galena (PbS) (Fm-3m), +3.6% uniaxial strain along [111] by PBEsol → total energy per atom referenced to zero strain 5.393 meV per atom, uniaxial stress σ (positive in tension) 1.965 GPa
F1 Sb1 Sn1 (P-6m2, no. 187) by LDA (VWN) → near-Fermi-level density of states (DOS, window half-width ≈ 0.2 eV) 0.490 states/eV per atom, avg. Fermi velocity v_F 6.835 10⁵ m/s
zircon-type thorium germanate, -3% strain applied along the [100] axis by r2SCAN → lowest zone-center optical phonon frequency (negative if imaginary) 84.10 cm-1, relative permittivity ε_r (electronic contribution, averaged over directions) 3.737, mean long-wavelength refractive index 1.933 [measured: unstrained ThGeO4 (I41/amd): refractive index 1.954 (at 589 nm, along c, polarizing microscope)]
defect chalcopyrite mercury indium selenide, biaxially strained by +0.75% in the (001) plane by PBE → conduction-band effective mass 0.09 m_e